1. orthorhombic barium disilicide (Pnma), biaxially strained by +1.6% in the (010) plane: GW (G0W0 from r2SCAN) calculated band gap 1.5 eV; vs expt.: unstrained BaSi2 (orthorhombic BaSi2 type, Pnma): band gap = 1.3 eV (300 K, indirect)
2. GeMo<sub>2</sub>SiTi<sub>2</sub> (P4mm): GGA-PBEsol density of states within about 0.2 eV of the Fermi level 0.680 states/eV per atom, Drude plasma energy (mean over directions) 4.311 eV, Drude plasma energy (in the basal plane) 4.843 eV, Drude plasma energy (along c) 2.973 eV, resistivity times mean free path, ρλ (mean over directions) 11.34 10⁻¹⁶ Ω m², resistivity times mean free path, ρλ (in the basal plane) 9.441 10⁻¹⁶ Ω m²
3. NbNi2Si3 (P-4m2): HISS calculated band gap 0.0 eV
4. BaNbO<sub>6</sub>SrTi (F-43m): SCAN formation energy -3.3 eV per atom
5. SSe<sub>3</sub>Sn<sub>8</sub>Te<sub>4</sub> (R-3m), lattice fixed to that of Pb<sub>8</sub>SSe<sub>3</sub>Te<sub>4</sub>: r2SCAN meta-GGA mean distance to the nearest neighbour 3.116 Å, mean distance from the Sn site to its 6 nearest neighbours 3.166 Å
6. As<sub>4</sub>B<sub>8</sub>P<sub>3</sub>Sb (Pm): PET-OMAD-S (machine-learned potential) formation energy -0.1 eV per atom
7. AlInS<sub>6</sub>Si<sub>2</sub> (Cm), ε_[100] = +1.2%, uniaxial: r2SCAN+D3(BJ) longest distance from In to its first shell of neighbours 2.970 Å, mean transverse strain -0.413 %
8. AlRh<sub>2</sub>Zn (Fm-3m): r2SCAN meta-GGA volume 13 Å³ per atom
9. La<sub>2</sub>NiO<sub>6</sub>Zn (R-3): PBEsol+DMFT largest lasting moment of a d shell in the paramagnet 0.000 μB, largest instantaneous moment of a d shell 1.182 μB
10. Lu3H3I2ClBr3 (Cm): r2SCAN+D3(BJ) lowest optical phonon at the zone centre (negative if imaginary) 82.41 cm⁻¹
11. Ag<sub>4</sub>AuSn (C2/m): r2SCAN meta-GGA volume 18 Å³ per atom
12. ordered TaSi<sub>0.5</sub>Ge<sub>1.5</sub> (Cm): r2SCAN meta-GGA density of states within about 0.2 eV of the Fermi level 0.258 states/eV per atom, Drude plasma energy (mean over directions) 5.711 eV, resistivity times mean free path, ρλ (mean over directions) 13.78 10⁻¹⁶ Ω m²
13. zinc metagermanate (R-3), lattice fixed to that of ZnHfO<sub>3</sub>: r2SCAN meta-GGA mean distance to the nearest neighbour 1.993 Å, mean distance from the Ge site to its 6 nearest neighbours 1.984 Å
14. Mo<sub>5</sub>Nb<sub>3</sub> (Amm2): AM05 calculated band gap 0.0 eV
15. Al<sub>2</sub>In<sub>2</sub>N<sub>7</sub>Sc<sub>3</sub> (R-3m): GGA-PBEsol electron effective mass 0.38 electron masses
16. ZnMoN2 (P63/mmc), -0.5% biaxial strain in the (0001) plane: HSE12 calculated band gap 1.2 eV
17. MgB2SeS3 (Cm): r2SCAN+D3(BJ)-ATM mean electronic relative permittivity 5.270, long-wavelength refractive index (mean over directions) 2.296
18. cesium silver bismuth bromide double perovskite, at p = 2 GPa: HSE06 hybrid DFT lattice constant a 11.13 Å, density 5.117 g/cm³, mean distance to the nearest neighbour 2.998 Å, shortest distance from Bi to its first shell of neighbours 2.808 Å, longest distance from Bi to its first shell of neighbours 2.808 Å, change in volume -7.271 %; vs expt.: Cs2AgBiBr6 (cubic double perovskite, Fm-3m) at ambient pressure: a = 11.27 Å (single crystal, single-crystal X-ray diffraction)
19. Li3WO3F3 (R3): r2SCAN meta-GGA (remark: without LO-TO splitting) highest zone-center phonon 949 cm⁻¹
20. Bi<sub>2</sub>PbS<sub>4</sub> (R-3m): rVV10 elastic constant C13 26.27 GPa, elastic constant C33 48.34 GPa, elastic constant C44 25.14 GPa, Poisson's ratio (Hill average) 0.258
21. Al<sub>5</sub>As<sub>3</sub>PSb (R3m): PET-OMat-S+D3(BJ) (machine-learned potential) bulk modulus 70 GPa
22. MgLaScCd (F-43m), -1% uniaxial strain along [100]: r2SCAN meta-GGA density 4.998 g/cm³, mean distance to the nearest neighbour 3.248 Å, shortest distance from Cd to its first shell of neighbours 3.245 Å, longest distance from Cd to its first shell of neighbours 3.272 Å, mean transverse strain 0.309 %
23. As<sub>3</sub>In<sub>5</sub>NSb (R3m), at p = 0.5 GPa: HSE06 hybrid DFT calculated band gap 0.0 eV
24. β-Co2As2O7 (C2/m), at 10 GPa: GGA-PBEsol lowest optical phonon at the zone centre (negative if imaginary) -111.2 cm⁻¹
25. As<sub>2</sub>BaO<sub>8</sub>Pt (C2/m): HSE06 hybrid DFT calculated smallest direct gap 3.522 eV
26. BeMg<sub>3</sub>SeTe<sub>3</sub> (Pmm2): GGA-PBEsol lowest optical phonon at the zone centre (negative if imaginary) 49.44 cm⁻¹, mean electronic relative permittivity 5.905, long-wavelength refractive index (mean over directions) 2.430
27. LaO<sub>2</sub>Sc (R-3m), at p = 12 GPa: HISS volume 18 Å³ per atom
28. GaNaS<sub>2</sub> (P-3m1): r2SCAN meta-GGA electron effective mass 0.46 electron masses
29. HgSSeZn (R3m): GGA-PBEsol bulk modulus 62 GPa
30. RbPbIrH6 (F-43m): vdW-DF-cx electron effective mass 0.59 electron masses
31. zinc-blende ZnSe (F-43m), +3.6% shear strain between [110] and [001]: GGA-PBEsol energy relative to the unstrained cell 3.589 meV/atom, shear stress 1.426 GPa
32. Ga<sub>2</sub>TaV (Amm2), biaxially strained by +1.6% in the (001) plane: MS-PBEl density of states within about 0.2 eV of the Fermi level 0.345 states/eV per atom, mean Fermi velocity 3.347 10⁵ m/s, energy relative to the unstrained cell 7.489 meV/atom, mean in-plane stress, positive in tension 4.409 GPa